DFT results

InAlGa3N5 in P2/m by MACE-MPA-0+D3(BJ) (machine-learned potential) → formation energy from the elements -0.32 eV per atom
Tl₂As₂TiS₆ in P3̄, (101̄0) facet, thickness t = 11.4 Å by DFT-r2SCAN (remark: doubtful: it includes the strain energy of another functional's geometry) → surface formation energy 0.37 J/m^2
Sc₂YN₃ in Immm by SevenNet-0 (machine-learned potential) → G_Hill 105.1 GPa, E_Hill 268.1 GPa, Voigt-Reuss-Hill Poisson ratio ν_VRH 0.276, vL (polycrystal) 8.380 km s⁻¹, vt (polycrystal) 4.662 km s⁻¹, Debye temperature from elastic wave velocities 663.5 K
Ru3NiPt2Al6 in Cmmm, (010) surface, 12.8 Å film by DFT-PBEsol → work function 4.91 eV
hexagonal close-packed nickel, (0001) facet, thickness t = 4.0 Å by DFT (LDA) → magnetization M 0.68 μ_B/atom
TiGeSi in Fdd2, neutral H interstitial, supercell size: 36 atoms by vdW-DF-C09 → DOS near EF (about ±0.4 eV) 0.327 states/eV per atom
Ga₅W₂ in P4/mbm, (100) facet, thickness t = 9.1 Å by r²SCAN+rVV10 → calculated band gap 0.00 eV
maslovite (BiPtTe), (001) facet, thickness t = 13.5 Å by DFT-PBE → surface formation energy 0.37 J/m^2
ordered CdS₀.₅Se₀.₅ in R3̄m, (112̄0) facet, thickness t = 7.8 Å by DFT-r2SCAN → calculated band gap 0.54 eV
ordered Hf₀.₇₅Zr₀.₂₅N in Imm2, (100) facet, thickness t = 6.3 Å by r²SCAN+rVV10 (remark: doubtful: it includes the strain energy of another functional's geometry) → surface formation energy 2.86 J/m^2
Cu3Au-type Cu₃Pd by DFT-PBE → volume per atom 12.9 Å^3/atom [measured: volume 12.56 Å³/atom (diffraction)]
Cu₂SeSO₈ in Amm2 by DFT (LDA) (remark: doubtful: it includes the strain energy of another functional's geometry) → formation energy from the elements -0.95 eV per atom